We ran DD-RSH-CAM with spin-orbit coupling on Bi4As4O11S [Pc] and found that its calculated band-gap energy is 3.18 eV.
When As₂CdHgP₂ [C222] is calculated with HSE, the calculated band-gap energy is 0.73 eV.
We ran r²SCAN on Ca₂IrLa [Pnma] and found that its calculated band-gap energy is 0.00 eV.
We ran r²SCAN on Fe5Ni4Si18 [I4/mmm] and found that its calculated band-gap energy is 0.00 eV.
We ran HSE on Cu₅H₁₀K₇Si₅ [P321] and found that its calculated band-gap energy is 2.19 eV.
We ran HSEsol on Be5Sb2SiTe4 [P-4m2] and found that its calculated band-gap energy is 1.65 eV.
We ran HSE on Ag₂O₃Pd [P6₃cm] and found that its calculated band-gap energy is 1.41 eV.
When La2B8O15 [P2/c] is calculated with r²SCAN, the calculated band-gap energy is 5.19 eV.
When scheelite CeGeO₄ is calculated with HSE, the calculated band-gap energy is 3.39 eV.
We ran evGW0 on cubic K₂O₃Sn₂ and found that its calculated band-gap energy is 2.76 eV.
We ran HSE on Ag₂CdSiTe₄ [I-4] and found that its calculated band-gap energy is 1.44 eV.
When ScHO [P21/c] is calculated with HSE, the calculated band-gap energy is 4.73 eV.
We ran HSE on Be₅F₁₂LiNO [P1] and found that its calculated band-gap energy is 4.64 eV.
We ran DD-r2SCANH with spin-orbit coupling on chalcopyrite AgGaTe₂ and found that its calculated band-gap energy is 1.11 eV. As measured, it has a band gap of 1.32 eV (chalcopyrite, direct).
We ran DD-r2SCANH with spin-orbit coupling on Ca2Sn3O8 [R-3m] and found that its calculated band-gap energy is 5.68 eV.
When Be₂GeO₄ [I-4] is calculated with HSE, the calculated band-gap energy is 6.05 eV.
We ran r2SCANh on Ag₂NiO₆Te [R3] and found that its calculated band-gap energy is 1.91 eV.
When ordered Ga₀.₅Al₀.₅F₃ [R-3] is calculated with HSE, the calculated band-gap energy is 8.93 eV.
When HgGa2Se2 [P-6m2] is calculated with HSE, the calculated band-gap energy is 1.90 eV.
We ran HSE on InK₅Se₄ [P2₁/m] and found that its calculated band-gap energy is 2.53 eV.
We ran r²SCAN on CaFe2O4-type BaGd₂O₄ and found that its calculated band-gap energy is 3.64 eV.
When B₂HgSe₂ [P-3m1] is calculated with r2SCANh, the calculated band-gap energy is 1.12 eV.
When NO₃Sc₄ [R-3m] (non-spin-polarized) is calculated with r²SCAN, the calculated band-gap energy is 0.00 eV.
When In₂N₄SnZn [Pmn2₁] (start: HSE06) is calculated with GW (G₀W₀@HSE06), the calculated band-gap energy is 1.32 eV.
We ran HSE on orthorhombic PdS₂ and found that its calculated band-gap energy is 0.81 eV. Experiment gives it a band gap of 0.8 eV (powder, upper end of quoted experimental range 0.7-0.8 eV).
We ran DD-r2SCANH with spin-orbit coupling on AlAsBe₄Se₄ [I-4] and found that its calculated band-gap energy is 3.14 eV.
We ran r2SCAN+rVV10 on Ge5Te4I [I4/mmm] and found that its calculated band-gap energy is 0.00 eV.
We ran r²SCAN on AuGe [Pmma] (non-spin-polarized) and found that its calculated band-gap energy is 0.00 eV.
We ran HSE on Cu₂TaTe₄Tl [Ama2] and found that its calculated band-gap energy is 1.42 eV.
When Al₂GeO₆Sr [P2₁/c] is calculated with G0W0 with spin-orbit coupling, the calculated band-gap energy is 6.83 eV.
We ran r²SCAN on CSi [R-3m] and found that its calculated band-gap energy is 0.60 eV. Measurements on CSi (phase not stated) find a band gap of 3.0 eV (298 K).
We ran r²SCAN on siliceous ferrierite (O₂Si) [Immm] and found that its calculated band-gap energy is 6.44 eV. As measured, O2Si (phase not stated) has a band gap of 9.0 eV (indirect).